{"formula": "GaPOS3", "sg": "P1", "xc": "B3PW91", "calculated energy gap [eV]": 4.5}
{"formula": "ordered Ge0.125Si0.875", "sg": "P3m1", "case": "-1% biaxial strain in the (10-10) plane", "xc": "PBEsol on HSE06 bands + SOC", "isotropic average of the electron mobility at T = 300 K [cm²/(V s)]": 715.4, "mean electron mobility in the plane of strain at 300 K [cm²/(V s)]": 391.2, "cross-plane electron mobility (normal to the strained plane, 300 K) [cm²/(V s)]": 1364, "in-plane averaged hole mobility μ_h (strained plane, T = 300 K) [cm²/(V s)]": 3533}
{"formula": "Zr3Pd4Bi3As", "sg": "I222", "xc": "PBEsol", "remark": "doubtful", "one-third of the trace of the high-frequency dielectric tensor": 22.06, "directionally averaged long-wavelength refractive index": 4.696}
{"formula": "Ca2Zn4SiGe3", "sg": "Amm2", "xc": "PBEsol", "remark": "doubtful: it relaxed to a cell whose proportions differ from the given one's by over 8%", "electronic DOS in a window of about ±0.4 eV centered on the Fermi energy [states/eV per atom]": 0.279, "ω_max(Γ) of the simulation cell [1/cm]": 363.2, "excess enthalpy over a mechanical mixture of I4/mmm CaZn2Si2 and I4/mmm CaZn2Ge2 [meV/atom]": 1.691}
{"formula": "ordered Cd0.2Mg0.8S0.4Se0.6", "sg": "R3m", "xc": "mBJ", "calculated energy gap [eV]": 3.4}
{"formula": "cubic aluminum phosphide", "case": "+1% biaxial strain in the (110) plane, other dimensions held", "xc": "OFR2", "E_strained − E_unstrained [meV/atom]": 2.431, "average in-plane stress (tensile positive) [GPa]": 2.060}
{"formula": "Cu2In", "sg": "Cmcm", "case": "+1% biaxial strain in the (001) plane", "xc": "PBEsol", "electronic DOS in a window of about ±0.2 eV centered on the Fermi energy [states/eV per atom]": 0.279, "E_strained − E_unstrained [meV/atom]": 0.798, "average in-plane stress (tensile positive) [GPa]": 0.982}
{"formula": "TiAsSe", "sg": "C2/m", "xc": "PET-MAD-S 1.6 (machine-learned potential)", "mean atomic volume [A^3/atom]": 18}
{"formula": "HfWRuC", "sg": "P-6m2", "case": "on the lattice of TiWRuC", "xc": "HSE06", "electronic DOS in a window of about ±0.2 eV centered on the Fermi energy [states/eV per atom]": 0.339}
{"formula": "Y2FeZnC", "sg": "P4/mmm", "case": "+2.4% uniaxial strain along [110]", "xc": "HSE06", "calculated energy gap [eV]": 0.0}
{"formula": "NbTi5C6", "sg": "P-3m1", "case": "-1.5% uniaxial strain along [0001]", "xc": "GFN1-xTB (tight binding)", "mean atomic volume [A^3/atom]": 9}
{"formula": "Co2In2Ge", "sg": "P-3m1", "xc": "PBEsol", "enthalpy of formation [eV atom⁻¹]": -0.1}
{"formula": "In5P3As2", "sg": "C2", "xc": "r²SCAN+rVV10", "remark": "doubtful: it includes the strain energy of another functional's geometry", "enthalpy of formation [eV atom⁻¹]": -0.4}
{"formula": "gallium(III) sulfide", "sg": "Cmc21", "xc": "MACE-MPA-0+D3(BJ) (machine-learned potential)", "enthalpy of formation [eV atom⁻¹]": -0.7, "experiment": "Ga2S3 (Cc): formation enthalpy = -516 kJ/mol (298 K, thermochemical tables)"}
{"formula": "Cs2K2Na3LiTe4", "sg": "Fmm2", "xc": "r2SCAN", "orientationally averaged effective hole mass (harmonic average) [m₀]": 1.008, "ω_max(Γ) of the simulation cell [1/cm]": 240.2, "excess enthalpy over a mechanical mixture of P4mm CsKNa2Te2 and P4mm CsKLi2Te2 [meV/atom]": 8.368}
{"formula": "SrPdAu4", "sg": "F-43m", "xc": "PBEsol", "enthalpy of formation [eV atom⁻¹]": -0.4}